Computed values

According to r²SCAN, Al2As5BGa2 (P1) (ordered P1 structure with 53% unlike-atom pairs) has an atomic volume of 20.8 A^3/atom. At the GAM level, Li3Pd2PtSc3Si3 (Imm2) shows an atomic volume of 14.5 A^3/atom. At the vdW-DF3-opt1 level, Al3NiY3Zn2 (P-62m) (under uniaxial strain of +2% in the [0001] direction) shows an atomic volume of 19.0 A^3/atom. At the PBEsol level, C5NbTa4 (I4/m) shows an atomic volume of 11.0 A^3/atom. At the LDA level, Sc2Se2Te (R3m) shows an atomic volume of 24.0 A^3/atom. According to PBEsol, B4CoFeNi2 (Pm) (under uniaxial strain of +3% in the [100] direction) has an atomic volume of 7.8 A^3/atom. At the PBEsol level, Nb7Ta2 (C2/m) (6 GPa) shows an atomic volume of 17.0 A^3/atom. At the PET-OMat-S (machine-learned potential) level, AlLuPd (Pnma) shows an atomic volume of 19.2 A^3/atom. At the OFR2 level, MgHfNi4 (F-43m) (-2.4% biaxial strain in the (001) plane) shows an atomic volume of 12.5 A^3/atom. At the HSE06 level, delafossite ScCuO2 (R-3m) (+4.5% biaxial strain in the (11-20) plane) shows an atomic volume of 13.7 A^3/atom. In experiments on unstrained ScCuO2 (R-3m), the volume is 12.75 Å³/atom (diffraction). According to PBEsol, CuFeGa2 (P4/mmm) (under uniaxial strain of -2.4% in the [001] direction) has an atomic volume of 12.4 A^3/atom. According to r²SCAN, LaScAg2Cd2Sb4 (P3m1) has an atomic volume of 27.0 A^3/atom. According to PBEsol, AlCoV2 (Immm) has an atomic volume of 12.2 A^3/atom. According to PET-OMat-S (machine-learned potential), AlNi3Sn2 (P4/mmm) (2.5 GPa) has an atomic volume of 14.5 A^3/atom. At the HSE06 level, MgSn2ZnTe4 (P2/m) shows an atomic volume of 28.4 A^3/atom. At the HSE06 level, Al2As3Ga2Sb (P3m1) shows an atomic volume of 24.4 A^3/atom. At the CHGNet 0.3.0 (machine-learned potential) level, D023 MnPd3 ((100) in-plane biaxial strain of +2%) shows an atomic volume of 15.3 A^3/atom. Experiment gives unstrained MnPd3 (I4/mmm) a volume of 14.83 Å³/atom (diffraction). At the r²SCAN+rVV10 level, PS2 (P-3m1) shows an atomic volume of 18.0 A^3/atom. At the PBEsol level, NbO6Sr2V (C2/m) (↑↓↑↓ spin stacking of (001) planes) shows an atomic volume of 12.1 A^3/atom. According to PBEsol, Ga2O2ScY5 (Amm2) has an atomic volume of 19.7 A^3/atom. At the rev-vdW-DF2 level, arsenic triselenide (C2/m) (1.5 GPa) shows an atomic volume of 22.8 A^3/atom. In the lab, As2Se3 (C2/m) at ambient pressure shows a volume of 23.13 Å³/atom (diffraction). At the HSE06+D3 level, Xe (P63/mmc) (at 1.5 GPa) shows an atomic volume of 51.3 A^3/atom. According to r²SCAN+D3(BJ), C4H5N3Te (P-1) has an atomic volume of 11.4 A^3/atom. At the PBEsol level, Pb3CGe2 (Imm2) (at 6 GPa) shows an atomic volume of 24.2 A^3/atom.